Within hybrid DFT (HSE06), ordered GaSi0.5Ge0.5O3 in P31m, trigonal (P = 6 GPa) is found to have a theoretical smallest direct gap of 5.166 eV and a hole mass (harmonic mean over directions) of 0.919 m_e. Within mBJ, Ti2In2O7 in C2/m, monoclinic is found to have a theoretical smallest direct gap of 4.514 eV. chalcopyrite CdGeAs2 in I-42d, tetragonal (biaxial ε∥ = -0.75%, (110) plane) was studied in hybrid DFT (HSE06), where its theoretical smallest direct gap equals 0.566 eV. In experiments on unstrained CdGeAs2 (I-42d), the band gap is 0.54 eV (298 K). W3S2Se2Te2 in P3m1, trigonal (biaxial ε∥ = -1%, (0001) plane) was studied in HSE12s (remark: doubtful: the gap is so narrow that the bands may be crossed or inverted), where its theoretical smallest direct gap equals 0.343 eV. ordered Sn0.5Ge0.5O2 in I-4, tetragonal was studied in CAM-B3LYP, where its theoretical smallest direct gap equals 7.934 eV and its median energy of the optical transitions equals 14.84 eV. C14H4S12 in P-1, triclinic (biaxial ε∥ = -1%, (001) plane) was studied in mTASK, where its theoretical smallest direct gap equals 1.928 eV. Within hybrid DFT (HSE06), wurtzite CdTe in P63mc (+1.2% shear strain between [11-20] and [1-100]) is found to have a theoretical smallest direct gap of 1.517 eV, a hole mass (harmonic mean over directions) of 0.239 m_e, an energy relative to the unstrained cell of 0.214 meV/atom and a shear stress of 0.163 GPa. Experiment gives CdTe (P63mc) a band gap of 1.47 eV (film, UV-Vis absorption). Experiment gives unstrained CdTe (zincblende, F-43m) a hole mass of 0.66 m_e (77 K). θ-Al2O3 (uniaxially strained by +1.2% along [100]) was studied in hybrid DFT (HSE06), where its theoretical smallest direct gap equals 6.833 eV, its energy relative to the unstrained cell equals 0.818 meV/atom and its uniaxial stress, positive in tension equals 2.530 GPa. Experimentally, unstrained Al2O3 (α, R-3c) has a band gap of 8.8 eV (direct). Within DD-r2SCANH, ordered MgS0.5Se0.5 in I-42d, tetragonal is found to have a theoretical smallest direct gap of 4.879 eV. LiZnSeH in R-3m was studied in M06, where its theoretical smallest direct gap equals 4.316 eV. Na6AsPS8 in Pm, monoclinic (uniaxially strained by -2% along [001]) was studied in vdW-DF-cx, where its theoretical smallest direct gap equals 2.321 eV. Within HSE06+D3(BJ), C6H8N3O5Re in P-1 (at 2 GPa) is found to have a theoretical smallest direct gap of 4.336 eV. C13H16Ru in P2_12_12_1, orthorhombic (P = 4 GPa) was studied in DFT (r2SCAN), where its theoretical smallest direct gap equals 3.377 eV. CuLi2SbS4 in Pc, monoclinic (biaxial ε∥ = -1%, (001) plane) was studied in DFT (PBEsol), where its theoretical smallest direct gap equals 0.968 eV. Within DSH, Ga2Te5 in I4/m, tetragonal (uniaxially strained by +1% along [100]) is found to have a theoretical smallest direct gap of 1.811 eV. In the lab, Ga2Te5 (I4/m) shows a smallest direct gap of 1.36 eV (film, optical absorption corrected for scattering). Al4GaNAs4 in Imm2, orthorhombic was studied in HLE17, where its theoretical smallest direct gap equals 0.422 eV.